Simulation summary

Formula & Space group & Case & Functional & Remark & Result & measured \\
\hline
monoclinic PbAg$_{2}$GeS$_{4}$ & C2/m, monoclinic & - & PBE & - & volume 20 Å³ per atom & - \\
Fe3RhN & Pm-3m & - & PET-OMat-S (machine-learned potential) & - & formation energy -0.1 eV per atom & - \\
monoclinic B$_{4}$As$_{3}$Sb & Cm, monoclinic & biaxially strained by -1% in the (001) plane & LDA & - & energy relative to the unstrained cell 2.939 meV/atom; mean in-plane stress, positive in tension -3.268 GPa & - \\
orthorhombic Zn$_{3}$MgO$_{4}$ & Amm2, orthorhombic & - & GW (G0W0 from PBE) & - & calculated smallest direct gap 2.798 eV & Zn3MgO4 (alloy, P63mc): band gap 3.83 eV (film, optical absorption) \\
tetragonal BaO & P4/nmm, tetragonal & with the lattice vectors of PbO & PBE+D3(BJ) & - & elastic constant C44 21.33 GPa & - \\
monoclinic TiCrCN & Cm, monoclinic & pressurized to 4.5 GPa & PBEsol & - & volume 9 Å³ per atom & - \\
monoclinic Ga$_{5}$InN$_{4}$As$_{2}$ & Cm, monoclinic & uniaxial strain ∥ [010]: -1.5% & PBEsol & - & density of states within about 0.4 eV of the Fermi level 0.065 states/eV per atom; energy relative to the unstrained cell 1.848 meV/atom; uniaxial stress, positive in tension -2.406 GPa & - \\
BaSrZr2O6 & P4/mmm & +2.4% uniaxial strain along [001] & TPSS & - & mean electron effective mass 0.51 electron masses & - \\
trigonal CuAu$_{2}$ClBr$_{2}$ & P3m1, trigonal & - & LDA & doubtful & density of states within about 0.2 eV of the Fermi level 0.307 states/eV per atom & - \\
HfTa2NbC4 & R3m & - & r²SCAN+rVV10 & - & density of states within about 0.2 eV of the Fermi level 0.280 states/eV per atom & - \\
rhombohedral Ni$_{8}$GeSi$_{7}$ & R3, rhombohedral & - & MACE-MPA-0 (machine-learned potential) & without LO-TO splitting & highest zone-center phonon frequency 362 cm⁻¹ & - \\
Ge9Sn2Si & Cm & -0.75% uniaxial strain along [001] & LDA & - & calculated band gap 0.0 eV & - \\
tetragonal ZrAl$_{2}$SrO$_{6}$ & I$\bar{4}$2m, tetragonal & pressurized to 10 GPa & PBEsol & - & volume 10 Å³ per atom & - \\
rhombohedral Au$_{4}$Si$_{3}$ & R$\bar{3}$m, rhombohedral & - & PBE+D3(BJ) & - & density 11.90 g/cm³; mean distance to the nearest neighbour 2.462 Å; lattice constant a 3.145 Å; lattice constant c 42.60 Å; mean distance from the Si site to its first shell of neighbours 2.518 Å & - \\
Ga2AlBSb4 & Pm & - & MACE-MPA-0 (machine-learned potential) & - & bulk modulus 58 GPa & - \\
rutile WO2 & P42/mnm & -1.2% biaxial strain in the (001) plane & PBEsol & - & strain normal to the (001) plane 0.847 % & - \\